Computed values

- Na3NbO4 (P2/c), no spin: r2SCAN meta-GGA atomic volume 12.0 Å^3/atom [experimental value: Na3NbO4 (C2/m): volume = 12.25 Å³/atom (300 K, diffraction)]
- Y2ScB5 (Cmcm): DFT (PBE) atomic volume 12.8 Å^3/atom
- Li$_{3}$Mn$_{4}$Ni$_{4}$Ge$_{4}$ (I-42m): r2SCAN meta-GGA atomic volume 12.7 Å^3/atom
- YPdZn (P-62m): r2SCAN meta-GGA atomic volume 19.5 Å^3/atom
- Ba$_{14}$Tm$_{5}$TaO$_{24}$ (R-3): HSE06 hybrid DFT atomic volume 17.9 Å^3/atom
- Na$_{2}$AgSn$_{2}$ (I4$_{1}$/a): r2SCAN meta-GGA atomic volume 23.8 Å^3/atom
- BaCa4Mg4In (P4/m): DFT (PBE) atomic volume 32.5 Å^3/atom
- Fe6GaSn (Fm-3m): r2SCAN meta-GGA atomic volume 13.0 Å^3/atom
- GdCuSi (P6$_{3}$/mmc): DFT (PBE) atomic volume 19.2 Å^3/atom
- NaMgBi (P4/nmm): r2SCAN+rVV10 atomic volume 28.3 Å^3/atom
- HfTaTe (P4/nmm): r2SCAN+rVV10 atomic volume 22.9 Å^3/atom
- CrBr$_{2}$ (C2/m): r2SCAN+rVV10 atomic volume 26.4 Å^3/atom
- NaTbO2 (C2): r2SCAN meta-GGA atomic volume 13.6 Å^3/atom
- RbAuBr$_{2}$ (Pnma): r2SCAN+rVV10 atomic volume 33.0 Å^3/atom
- Cr$_{2}$CoC (Pnma): DFT (PBE) atomic volume 9.4 Å^3/atom
- MnSiO3 (P21/c): r2SCAN+U+rVV10 atomic volume 11.3 Å^3/atom [experimental value: volume = 11.39 Å³/atom (diffraction)]
- Sc$_{3}$B$_{2}$H$_{4}$ (R-3m): DFT (PBE) atomic volume 9.3 Å^3/atom
- Ti$_{3}$Zn$_{2}$B$_{5}$ (R-3m): DFT (PBE) atomic volume 10.5 Å^3/atom
- ScHTe (P-6m2): r2SCAN meta-GGA atomic volume 16.7 Å^3/atom
- Cs$_{2}$AuCl$_{4}$ (Cmmm): HSE06 hybrid DFT atomic volume 36.7 Å^3/atom
- TaSe$_{2}$ (P6$_{3}$/mmc): vdW-DF-cx atomic volume 21.2 Å^3/atom [experimental value: volume = 21.58 Å³/atom (diffraction)]
- TiReFeAl (F-43m): r2SCAN meta-GGA atomic volume 14.0 Å^3/atom
- PbSe (P63/mmc): r2SCAN+rVV10 atomic volume 29.0 Å^3/atom [experimental value: PbSe (Fm-3m): volume = 28.71 Å³/atom (diffraction)]
- K11Nd2As3 (P-3m1): r2SCAN meta-GGA atomic volume 56.8 Å^3/atom